{"compound": "monoclinic Y2ScIn3N6", "space_group": "C2", "method": "WC", "calculated maximum bandgap in the neighbourhood of the Fermi energy [eV]": 1.330, "calculated E_LUMO − E_HOMO [eV]": 1.330}
{"compound": "MgSiO3", "space_group": "C2/m", "method": "rigid-ion Morse (force field)", "bulk modulus B [GPa]": 145, "measured": "MgSiO3 (orthorhombic perovskite, Pnma): bulk modulus 259.5 GPa (powder, 300 K, third-order Birch-Murnaghan equation of state)"}